Simulation summary

r2SCAN+rVV10 predicts that CrHfO5 (C222_1, no. 20) has a mean atomic volume of 12.5 Å3/atom. In experiments on AgNbO3 (Pbcm), the volume is 12.15 Å³/atom (292 K, diffraction). DFT-r2SCAN gives AgNbO3 (C2/m) a mean atomic volume of 14.9 Å3/atom. DFT-r2SCAN predicts that Zn3In2N4 (I-4) has a mean atomic volume of 14.3 Å3/atom. In the lab, SnSe (Fm-3m) shows a volume of 27.27 Å³/atom (diffraction). vdW-DF3-opt2 predicts that SnSe (P2_13, no. 198) has a mean atomic volume of 28.8 Å3/atom. r2SCAN+U gives Fe4F13 (R3, no. 146) a mean atomic volume of 13.3 Å3/atom. r2SCAN+rVV10 gives BaHg3Sc2Ru2O12 (Pn-3) a mean atomic volume of 12.2 Å3/atom. r2SCAN+rVV10 gives HfRu2Te6 (Pnma, no. 62) a mean atomic volume of 24.6 Å3/atom. r2SCAN+U predicts that MnV4O5 (Cmc2_1, no. 36) has a mean atomic volume of 10.2 Å3/atom.